Calculated properties

Crystal	Space group	System	experiment	Functional	Remark	Result
Ag6O8SSi	I4_1/amd	-	-	DFT (r2SCAN)	-	net magnetic moment μ 0.00 μ_B/atom
Rb2Ce2S5	Cmce	-	-	DFT (r2SCAN)	-	absorption length at 30.4 nm (TDDFT) 51.0 nm; absorption length at 58.4 nm (TDDFT) 10.6 nm; TD-DFT reflectivity R at λ = 30.4 nm 0.72 %; TD-DFT reflectivity R at λ = 58.4 nm 6.9 %
russellite Bi2O6W	-	-	formation enthalpy = -1.659 eV/atom (oxide-melt solution calorimetry)	DFT (PBEsol)	-	formation energy from the elements -1.77 eV per atom
BiHgO3	R3	-	-	hybrid DFT (HSE06)	-	computed smallest direct gap 2.08 eV
Cr3O8P2	P2_1/c	temperature: 300	-	Boltzmann equation in PET-OMat, on a structure that the potential relaxed and DFT didn't	without scattering by spins	mean lattice thermal conductivity κL at 300 K (BTE, machine learning potential) 4.87 W m-1 K-1; BTE-calculated κ_latt in the direction of easiest heat flow at 300 K (ML interatomic potential) 6.05 W m-1 K-1; smallest eigenvalue of κ_lat (ML potential, phonon BTE, T = 300 K) 4.17 W m-1 K-1; max/min LTC anisotropy at 300 K (MLIP-BTE) 1.45; mean lattice contribution to the thermal conductivity at 300 K with all elements monoisotopic (Boltzmann equation, machine-learnt potential) 4.88 W m-1 K-1; aa component of the lattice thermal conductivity tensor at 300 K (phonon Boltzmann equation, ML interatomic potential) 4.38 W m-1 K-1
CuAl5S8	F-43m	-	-	PBEsol, with HSE06's band energies	-	magnitude of the thermoelectric power α for hole doping of 10¹⁸ cm⁻³ within that model 670 uV/K; hole density-of-states effective mass (HSE06 bands) 6.88 m₀
Cu3Pd4(40-1)	C2/m	-	-	DFT (r2SCAN)	-	γ_surf 1.65 J/m^2
N3Y2Zr2(0001)	R-3m	-	-	DFT (PBEsol)	-	workfunction 3.99 eV
InNY3(211)	Pm-3m	-	-	DFT (r2SCAN)	-	γ_surf 1.44 J/m^2
BiScTe3	R3m	(11-20) surface	-	DFT (r2SCAN)	-	γ_surf 0.51 J/m^2
γ-Ge3N4	Fd-3m	-	shear modulus = 141 GPa (γ, spinel, nanoindentation)	r2SCAN+rVV10	-	elastic shear modulus 183 GPa; Young's modulus 443 GPa
calcite-type BO3V	R-3c	-	-	Boltzmann equation in r2SCAN	without scattering by spins	ratio of the largest to the smallest principal lattice thermal conductivity at 300 K calculated with r2SCAN 1.03; lattice thermal conductivity along the least conductive direction at 300 K (r2SCAN) 30.21 W m-1 K-1; directionally averaged lattice thermal conductivity κL at 300 K from the r2SCAN phonon BTE 30.88 W m-1 K-1